{"formula": "Ba2Pd4PSb3", "sg": "P4mm", "xc": "DFT-PBE", "density of states N(E) averaged over approximately EF ± 0.2 eV [states/eV per atom]": 0.502}
{"formula": "tungsten disilicide (WSi2)", "sg": "Fm-3m", "xc": "DFT-PBEsol", "density of states N(E) averaged over approximately EF ± 0.2 eV [states/eV per atom]": 0.826}
{"formula": "YPtZn", "sg": "I4mm", "case": "shear strain of +1.5% between the [001] and [100] directions", "xc": "DFT (LDA)", "density of states N(E) averaged over approximately EF ± 0.2 eV [states/eV per atom]": 0.454, "⟨vF⟩ [10⁵ m/s]": 5.233}
{"formula": "FeNbO2S2", "sg": "Pm", "case": "at 8 GPa", "xc": "DFT-PBEsol", "density of states N(E) averaged over approximately EF ± 0.2 eV [states/eV per atom]": 0.459, "spin polarization ratio near the Fermi energy [%]": 13.39, "largest atomic spin magnetic moment [Bohr magnetons]": 0.489}
{"formula": "PdNi3", "sg": "Fm-3m", "case": "pressurized to 6 GPa", "xc": "DFT-PBEsol", "density of states N(E) averaged over approximately EF ± 0.2 eV [states/eV per atom]": 1.579, "⟨vF⟩ [10⁵ m/s]": 2.447, "spin polarization ratio near the Fermi energy [%]": -51.64, "largest atomic spin magnetic moment [Bohr magnetons]": 0.606}
{"formula": "CoAl", "sg": "Pm-3m", "case": "on the lattice of RhAl", "xc": "DFT (r2SCAN)", "density of states N(E) averaged over approximately EF ± 0.2 eV [states/eV per atom]": 0.568, "⟨vF⟩ [10⁵ m/s]": 4.133, "largest atomic spin magnetic moment [Bohr magnetons]": 0.483}
{"formula": "MgSnAs2", "sg": "R3m", "xc": "SCAN", "remark": "doubtful", "density of states N(E) averaged over approximately EF ± 0.2 eV [states/eV per atom]": 0.041}
{"formula": "Na4RuPtSb4", "sg": "C2/m", "case": "+2.25% [010] uniaxial strain", "xc": "r2SCAN+rVV10", "density of states N(E) averaged over approximately EF ± 0.2 eV [states/eV per atom]": 0.339, "strain-induced change in total energy [meV/atom]": 2.676, "uniaxial stress (tension positive) [GPa]": 1.353}
{"formula": "MnFeCo3Ni3", "sg": "R-3m", "xc": "DFT-PBEsol", "density of states N(E) averaged over approximately EF ± 0.2 eV [states/eV per atom]": 1.204, "spin polarization ratio near the Fermi energy [%]": -11.43, "largest atomic spin magnetic moment [Bohr magnetons]": 2.712}
{"formula": "TaSi3C4", "sg": "P3m1", "xc": "DFT (r2SCAN)", "density of states N(E) averaged over approximately EF ± 0.2 eV [states/eV per atom]": 0.292}
{"formula": "TaCo2", "sg": "Fd-3m", "case": "on the lattice of TaRu2", "xc": "DFT-PBEsol", "density of states N(E) averaged over approximately EF ± 0.2 eV [states/eV per atom]": 2.014, "spin polarization ratio near the Fermi energy [%]": -17.65, "largest atomic spin magnetic moment [Bohr magnetons]": 1.168}
{"formula": "Li2CdPd", "sg": "Fm-3m", "case": "keeping the Li2CdPb lattice", "xc": "DFT-PBEsol", "density of states N(E) averaged over approximately EF ± 0.2 eV [states/eV per atom]": 0.330, "⟨vF⟩ [10⁵ m/s]": 8.390}
{"formula": "Ti2HfMoC4", "sg": "P2/m", "case": "+1.2% [001] uniaxial strain", "xc": "DFT-PBEsol", "density of states N(E) averaged over approximately EF ± 0.2 eV [states/eV per atom]": 0.388}
{"formula": "TiTaN", "sg": "Cmmm", "case": "shear strain of +5.4% between the [100] and [001] directions", "xc": "PW91", "density of states N(E) averaged over approximately EF ± 0.2 eV [states/eV per atom]": 0.555, "strain-induced change in total energy [meV/atom]": 16.12, "shear stress τ [GPa]": 7.312}
{"formula": "Ni", "sg": "Fm-3m", "case": "+2.4% biaxial strain in the (111) plane", "measured": "unstrained Ni (Fm-3m): ordered moment 0.6 μB (for Ni, reduced to saturation at 0 K)", "xc": "DFT-PBE", "density of states N(E) averaged over approximately EF ± 0.2 eV [states/eV per atom]": 1.751, "⟨vF⟩ [10⁵ m/s]": 2.679, "spin polarization ratio near the Fermi energy [%]": -79.51, "largest atomic spin magnetic moment [Bohr magnetons]": 0.635, "strain-induced change in total energy [meV/atom]": 14.69, "average of the two in-plane principal stresses (tension taken as positive) [GPa]": 8.591}
{"formula": "ZrSn2", "sg": "Fddd", "xc": "DFT-PBE", "density of states N(E) averaged over approximately EF ± 0.2 eV [states/eV per atom]": 0.378}